CsZr2N3 [P-6m2] | r²SCAN | volume: 16 Å³/atom
tetragonal indium(III) selenide (In2Se3) [I4_1/amd] | r²SCAN+rVV10 | volume: 27 Å³/atom; vs measured: In2Se3 (R-3m): volume = 27.85 Å³/atom (diffraction)
monoclinic PtMoO4 [C2/c] | r²SCAN | volume: 16 Å³/atom
B4 magnesium selenide | r²SCAN+rVV10 | volume: 26 Å³/atom
Co5Ge [P4/mmm] | r²SCAN | volume: 11 Å³/atom
NaScSe2 [R-3m] | r²SCAN | volume: 23 Å³/atom
trigonal Ca26CdC27Se9 [P3m1] | B3LYP | volume: 19 Å³/atom
hexagonal CsCu3Sc12Ge3Te12 [P-62m] | r²SCAN | volume: 28 Å³/atom
W2Mo7Se5S61 [P1] | HSE06+D3 | volume: 24 Å³/atom
rhombohedral NaSr2Zr5Zn14 [R3m] | r²SCAN+rVV10 | volume: 20 Å³/atom
orthorhombic CaTi3O7 [Pnma] | r²SCAN | volume: 13 Å³/atom
tetragonal Na2LiAl2(PO4)3 [I4_1/acd] | r²SCAN | volume: 10 Å³/atom
cubic Eu6Cu22Cd [Fm-3m] | r²SCAN | volume: 16 Å³/atom
monoclinic K2Ba5Nb8O26 [Cm] | r²SCAN | volume: 14 Å³/atom
Sr2CuRuO6 [P4/mbm] | r²SCAN | volume: 12 Å³/atom
HfNi4Cd [F-43m] | r²SCAN | volume: 13 Å³/atom
Ir3Si2 [P-3m1], no spin | r²SCAN | volume: 14 Å³/atom
hexagonal InNbN2 [P6_3/mmc] | r²SCAN | volume: 12 Å³/atom
orthorhombic Ga2Sn2S5 [Pna2_1] | r²SCAN | volume: 24 Å³/atom; vs measured: volume = 23.33 Å³/atom (diffraction)
rhombohedral Y6NiPt7 [R-3] | r²SCAN | volume: 20 Å³/atom
monoclinic Pt7Au3Se20 [P2/m] | r²SCAN+rVV10 | volume: 21 Å³/atom
trigonal RbTh2P3 [P-3m1] | HSEsol | volume: 29 Å³/atom
fcc calcium [Fm-3m] | r²SCAN+rVV10 | volume: 43 Å³/atom; vs measured: volume = 43.93 Å³/atom (298 K, diffraction)
orthorhombic Ni3Sb5 [Cmc2_1] | r²SCAN | volume: 20 Å³/atom
TiSi2-type titanium digermanide | GGA-PBEsol | volume: 15 Å³/atom; vs measured: volume = 15.97 Å³/atom (diffraction)
tetragonal Ti5Re3OsPd [P4mm] | r²SCAN | volume: 15 Å³/atom
Ca2Ir2Al [C2/c] | r²SCAN | volume: 21 Å³/atom
tetragonal TiNbWBi [P4/nmm] | r²SCAN | volume: 20 Å³/atom
Mg3CdTe4 [P-4m2] | HSEsol | volume: 33 Å³/atom
hexagonal Zr2TcAl3 [P6_3/mmc] | r²SCAN | volume: 17 Å³/atom
rhombohedral KZr5O2N4 [R-3m] | r²SCAN | volume: 13 Å³/atom
monoclinic PdHf24Ti7O64 [Cm] | r²SCAN | volume: 11 Å³/atom